DFT results

Calculations on In$_3$YSb$_2$Te$_6$ (Cm) with N12-SX yield a V/N of 34.8 Å³/atom.
With PBEsol+D3(BJ), we obtain for In$_3$GaTeSeS$_2$ (Cm) a V/N of 26.9 Å³/atom.
With DFT (PBEsol), we obtain for BaMn$_2$SbAs (I4mm) (remark: not the ground state) a V/N of 21.4 Å³/atom.
Calculations on rocksaline MgMoN$_2$ (+1.5% equibiaxial strain in (10$\bar{1}$0)) with PET-OMAD-S (machine-learned potential) yield a V/N of 9.8 Å³/atom. Measurements on unstrained MgMoN2 (P63/mmc) find a volume of 9.68 Å³/atom (298 K, diffraction).
Calculations on Mg$_4$SSe$_2$Te (P$\bar{4}$m2) with PET-MAD-S 1.6 (machine-learned potential) yield a V/N of 27.0 Å³/atom.
With DFT (PBEsol), we obtain for K$_2$LiSb (F$\bar{4}$3m) a V/N of 29.6 Å³/atom.
Calculations on BrF$_5$ (bromine(V) fluoride) (Cmc2$_1$) with r2SCAN+D3(BJ)-ATM yield a V/N of 14.9 Å³/atom.
With r2SCAN+SOC, we obtain for B1 indium(II) selenide a V/N of 25.3 Å³/atom.
Calculations on SnPb$_3$SeTe$_3$ (R3m) with r2SCAN meta-GGA yield a V/N of 32.8 Å³/atom.
With DFT (PBEsol), we obtain for ZrTi$_5$ (Cmmm) a V/N of 17.5 Å³/atom.
Calculations on Ca2Pd3Au (R-3m) with HSE06 hybrid DFT yield a V/N of 19.7 Å³/atom.
Calculations on Sn$_2$OBr$_2$ (C2/m) with r2SCAN+rVV10 yield a V/N of 29.4 Å³/atom.
With r2SCAN meta-GGA, we obtain for Ba$_2$AuCu (Amm2) a V/N of 33.2 Å³/atom.
Calculations on Fe$_8$B$_3$C (P422) with r2SCAN meta-GGA yield a V/N of 9.1 Å³/atom.
With optPBE-vdW, we obtain for Cs2NaHgF6 (Fm-3m) (at 4 GPa) a V/N of 17.4 Å³/atom.
Calculations on GaAl$_2$As$_3$ (I$\bar{4}$m2) (uniaxial [001] strain of +2%) with r2SCAN meta-GGA yield a V/N of 23.0 Å³/atom.
Calculations on MgRuAgSi (F$\bar{4}$3m) with DFT (PBEsol) yield a V/N of 14.3 Å³/atom.
With PET-OMat-S (machine-learned potential), we obtain for chalcopyrite magnesium silicon nitride (uniaxial [110] strain of +1.5%) a V/N of 10.9 Å³/atom.
With MACE-MPA-0 (machine-learned potential), we obtain for D03 trimanganese silicide a V/N of 10.9 Å³/atom. In the lab, it shows a volume of 11.67 Å³/atom (diffraction).
With DFT (PBEsol), we obtain for In$_4$BiSb$_2$Se (I$\bar{4}$2m) a V/N of 35.2 Å³/atom.
Calculations on MoFe$_5$ (C2/m) with PET-OMat-S (machine-learned potential) yield a V/N of 12.2 Å³/atom.
Calculations on Pd$_2$P$_4$S$_{11}$O (P2) with r2SCAN meta-GGA yield a V/N of 21.6 Å³/atom.
Calculations on CsRbTeF$_6$ (P3) with r2SCAN+SOC yield a V/N of 18.8 Å³/atom.
Calculations on Ag$_3$Ga (P$\bar{6}$m2) with rSCAN yield a V/N of 17.0 Å³/atom.
With rVV10, we obtain for ZrScAg$_8$ (P4/m) a V/N of 18.6 Å³/atom.
With PET-MAD-S 1.6+D3(BJ) (machine-learned potential), we obtain for AgAlSiS$_4$ (I$\bar{4}$) a V/N of 21.0 Å³/atom.
Calculations on m-lanthanum orthoniobate (+1.2% equibiaxial strain in (001)) with DFT (PBEsol) yield a V/N of 13.8 Å³/atom. Experimentally, unstrained LaNbO4 (C2/c) has a volume of 13.85 Å³/atom (diffraction).
Calculations on Cs2AuAs (Cmcm) with r2SCAN meta-GGA yield a V/N of 37.0 Å³/atom.
With r2SCAN meta-GGA, we obtain for SrNiRuGe$_2$ (I$\bar{4}$m2) (-1.5% equibiaxial strain in (001)) a V/N of 18.4 Å³/atom.
Calculations on ZrTaRu$_2$ (P4/mmm) with r2SCAN meta-GGA yield a V/N of 16.5 Å³/atom.
With rVV10, we obtain for In$_2$B$_4$P$_3$Sb$_3$ (P3m1) a V/N of 20.1 Å³/atom.
Calculations on L12 Ni3Co (Pm-3m) (+0.8% biaxial strain in the (001) plane) with r2SCAN meta-GGA (remark: doubtful: the cells may be in different spin or electronic states, so their differences needn't come from the stated change) yield a V/N of 10.6 Å³/atom.